formula, symmetry, system, theory, result, measured
Zr2Mo3Co, R-3m, -, r2SCAN + spin-orbit coupling, orbital moment of Zr with magnetisation in the [0.50 1 −0.13] direction -0.005 μ_B; orbital moment of Mo with magnetisation in the [0.50 1 −0.13] direction 0.001 μ_B; orbital moment of Co with magnetisation in the [0.50 1 −0.13] direction 0.088 μ_B, -
hexagonal CuNi₆Fe, P6̄m2, -, r2SCAN + spin-orbit coupling, magnetic anisotropy energy density 0.36 MJ/m³; magnetic anisotropy energy (MAE) 0.028 meV per magnetic atom; μ₀H_K 0.95 T; κ (magnetic hardness) 0.70; BH_max limit 183 kJ/m³, -
orthorhombic C₆H₄Cl₂N₂NiS, Pmma, -, r2SCAN+rVV10, Néel point 15 K; mean-field ordering temperature 55 K; paramagnetic Curie–Weiss temperature 28 K, "Curie-Weiss temperature = 22 K (give or take 2, fitted above 150 K, from the magnetic susceptibility, on a powder)"
monoclinic Al₃BN₄, Cm, -, r2SCAN, Kurtz–Perry effective second-harmonic generation coefficient dKP 1.45 pm/V; d_max for E(2ω) ∥ E(ω) 2.43 pm/V; Miller δ 0.034 pm/V, -
tetragonal Cu₂Gd₂O₂SeS, P4mm, -, r2SCAN + spin-orbit coupling, magnetic anisotropy energy density -0.38 MJ/m³; magnetic anisotropy energy (MAE) -0.15 meV per magnetic atom, -
tetragonal ZnCo₂MnC, P4/mmm, -, r2SCAN, shear modulus 78.2 GPa; Young's modulus of elasticity 203 GPa; universal elastic anisotropy index 0.70, -
MnV4O12, C2, at 300 K, r2SCAN+U, κ_lat (a axis) 1.4 W m-1 K-1; phonon thermal conductivity along b 1.4 W m-1 K-1; phonon thermal conductivity parallel to c 1.8 W m-1 K-1, -
MgPtTaO6, P42nm, -, r2SCAN, per-axis rms displacement of Mg atoms from equilibrium at 298 K 0.072 Å; per-axis rms displacement of Pt atoms from equilibrium at 298 K 0.050 Å; per-axis rms displacement of Ta atoms from equilibrium at 298 K 0.065 Å; per-axis rms displacement of O atoms from equilibrium at 298 K 0.075 Å, -